First-principles data

Task: estimate the revPBE result for ScSI [Pmmn] (remark: it relaxed far from the starting structure).
Answer: computed smallest direct band-gap energy Eg,dir 1.88 eV

Q: What does revTPSS give for cobaltous bromide (CoBr2) [P-3m1, #164] (remark: it relaxed far from the starting structure)?
A: The atomic volume is 31.2 Å3/atom.

In the lab, Ba4Ga4SnSe12 (P-421c) shows a = 13.607, c = 6.51 Å (tetragonal).
Task: estimate the DFT-PBEsol result for Ba4Ga4SnSe12 [P-421c, #114].
Answer: unit-cell edge length a 13.631 Å and lattice parameter c 6.411 Å

When Cu (Fm-3m) is measured, the C44 is 75.4 GPa (single crystal, 298 K, adiabatic) and the C66 is 75.2 GPa (single crystal).
Q: What does AM05 give for fcc copper?
A: The elastic stiffness constant C33 is 208 GPa, the elastic stiffness constant C44 is 95.9 GPa and the elastic stiffness constant C66 is 95.9 GPa.

As measured, HfGeO4 (I41/a) has a volume of 10.34 Å³/atom (diffraction).
Q: What does LAK give for scheelite-type hafnium germanate?
A: The atomic volume is 10.6 Å3/atom.

Experiment gives GdFe3(BO3)4 (R32) a = 9.52, c = 7.544 Å (297 K, diffraction).
Task: estimate the rVV10 result for huntite-type gadolinium ferroborate.
Answer: unit-cell edge length a 9.665 Å and lattice parameter c 7.670 Å

In experiments on YCd4O(BO3)3 (Cm), the volume is 11.94 Å³/atom (293 K, diffraction).
Q: What does revTPSS give for YCd4O(BO3)3 [Cm, #8]?
A: The atomic volume is 12.0 Å3/atom.

Experimentally, FeWO4 (P2/c) has an ordered moment of 4.75 μB (for Fe, 30 K, neutron powder diffraction).
Q: What does vdW-DF-cx give for ferberite (ferrous tungstate) [P2/c, #13]?
A: The spin magnetic moment μS on the iron atom is 3.26 μ_B.

In the lab, NiO (Fm-3m) shows a zone-centre TO phonon of 387 cm⁻¹ (298 K, neutron scattering).
Task: estimate the revPBE+D3 result for nickelous oxide (NiO) [Fm-3m, #225] (remark: D3 may have made this false).
Answer: zone-centre transverse optical phonon frequency 347 cm-1

Experiment gives GaAsO4 (P3121) a = 4.997, c = 11.386 Å (experimental value quoted from Cambon et al.).
Task: estimate the DFT (LDA) result for alpha-quartz-type gallium(III) arsenate.
Answer: unit-cell edge length a 4.896 Å and lattice parameter c 11.299 Å

Measurements on Y2O3 (Ia-3) find a = 10.6 Å.
Task: estimate the DFT (r2SCAN) result for cubic yttrium sesquioxide.
Answer: unit-cell edge length a 10.613 Å

Task: estimate the PBE+D3 result for Hg3AsS4Br [P63mc].
Answer: ΔHf -0.23 eV atom⁻¹